Computed values

Li5InO4 in C2/m by r²SCAN -> average ε_∞ 3.236, isotropically averaged refractive index n(λ → ∞) 1.799
SrPdCu2 in R-3m by PBEsol -> wavenumber of the lowest-lying optical phonon at the Brillouin zone centre (negative if imaginary) 65.81 cm^-1, phonon-induced electrical resistivity parallel to the basal plane at room temperature 6.812 micro-ohm cm, c-axis electron-phonon resistivity at room temperature 25.99 micro-ohm cm, electron-phonon coupling parameter 0.252, electron mean free path at room temperature 14.03 nm
Ni2Si in P-62m by LDA+SOC -> electronic density of states near the Fermi level (within about 0.2 eV) 0.388 states/eV per atom
Ba2Sr2CaO5 in Cm by vdW-DF3-opt2 -> volume 18.1 Å³/atom
ZrV3Co2 in Fmm2 by MACE-MPA-0 (machine-learned potential) -> shear modulus (VRH average) 26.80 GPa, Hill-averaged Young's modulus 75.47 GPa, maximum phonon frequency at Γ (simulation cell) 219.9 cm^-1, Voigt-Reuss-Hill Poisson ratio ν_VRH 0.408, v_L (polycrystal) 4.913 km s⁻¹, polycrystalline transverse sound velocity 1.936 km s⁻¹
Ag3In in P6_3/mmc by HSE06 -> electronic density of states near the Fermi level (within about 0.2 eV) 0.299 states/eV per atom
La2TiNbGe2 in P-4m2, +1% (001) biaxial strain by HSE06 -> volume 24.2 Å³/atom
TiNiSi in P-62m by r²SCAN -> volume 12.9 Å³/atom; vs observed: TiNiSi (Pnma): volume = 13.19 Å³/atom (diffraction)
NaMgCuF6 in P312 by LDA (remark: doubtful) -> harmonic mean of the directional hole effective masses 5.798 m_e
ZrS in P4/nmm by LDA (remark: doubtful) -> average electron speed at the Fermi level 5.273 10⁵ m/s
Ta2NbCN2 in Ama2, cell parameters taken from Ta2VCN2 by HISS+SOC -> electronic density of states near the Fermi level (within about 0.4 eV) 0.166 states/eV per atom
paramontroseite VO2 in Pnma, -2% biaxial strain in the (001) plane by PBEsol -> net magnetization 0.33 Bohr magnetons per atom
ordered CdS0.75Te0.125Se0.125 in Pm by PBEsol -> K_0 57 GPa
Sr2CrTaO6 in I4/m by HSE06 (remark: not the ground state) -> formation enthalpy -2.98 eV per atom
ordered NaIn0.5Ga0.5H2 in Amm2 by PBEsol -> wavenumber of the lowest-lying optical phonon at the Brillouin zone centre (negative if imaginary) -33.77 cm^-1
Mo3Ru in P4/mmm, on the lattice of Ta3Ru by r²SCAN -> electronic density of states near the Fermi level (within about 0.2 eV) 1.253 states/eV per atom, average electron speed at the Fermi level 3.237 10⁵ m/s, ħω_p (directional average) 6.023 eV, ħω_p,ab 6.329 eV, Drude plasma energy ħω_p along the c axis 5.361 eV, ρ_0λ averaged over transport directions 5.863 10⁻¹⁶ Ω m²
ZnAl4P4S in R3m by GW (G₀W₀@r2SCAN) -> calculated energy band gap 2.51 eV
ZrTiAu in Imma, cell parameters taken from ZrTiIr by vdW-DF2 -> electronic density of states near the Fermi level (within about 0.2 eV) 1.405 states/eV per atom
KIrS2 in P-3m1 by TASK -> calculated energy band gap 2.00 eV
scheelite-type ScVO4 in I4_1/a, +2% (110) biaxial strain by PET-OMAD-S (machine-learned potential) -> strain-induced change in total energy 3.725 meV per atom, average in-plane stress (tensile positive) 2.886 GPa
Sr4PbTe4Se in Cm by SevenNet-l3i5 (machine-learned potential) -> polycrystalline transverse sound velocity 1.758 km s⁻¹, Debye temperature derived from elastic moduli 175.8 K
AgPN2 in I-42d by r²SCAN -> volume 11.0 Å³/atom
AlSBr in Pmn2_1, cell parameters taken from GaSBr by r2SCAN+D3(BJ) -> mean nearest-neighbour (NN) spacing 2.255 Å, average of the 4 shortest interatomic distances from the Al site 2.279 Å
NbMoN2 in Pnnm by PBEsol -> wavenumber of the lowest-lying optical phonon at the Brillouin zone centre (negative if imaginary) 141.7 cm^-1, electron-phonon coupling parameter 0.936, electron mean free path at room temperature 3.436 nm
ordered Hf0.5Zr0.25Ti0.25O2 in Cmm2 by HSEsol -> calculated energy band gap 4.35 eV
FeRhF6 in R-3 by HSE06 -> largest local magnetic moment (spin contribution) 4.262 Bohr magnetons
CsClBr6 in R-3m by PBEsol -> wavenumber of the lowest-lying optical phonon at the Brillouin zone centre (negative if imaginary) -100.1 cm^-1, average ε_∞ 5.037, isotropically averaged refractive index n(λ → ∞) 2.244
LiBaScP2 in I-4m2 by LDA -> calculated energy band gap 0.55 eV
Li2CaTiO4 in I-42m by LDA+U -> volume 10.6 Å³/atom
Ca4AsBiO in I4mm by M05-2X -> calculated minimum direct energy gap 4.636 eV
LiO8 in Cm, at 6 GPa by r2SCAN+D3(BJ) -> volume 9.0 Å³/atom
Hf2IrRh in Fm-3m by PET-OMat-S (machine-learned potential) -> formation enthalpy -0.89 eV per atom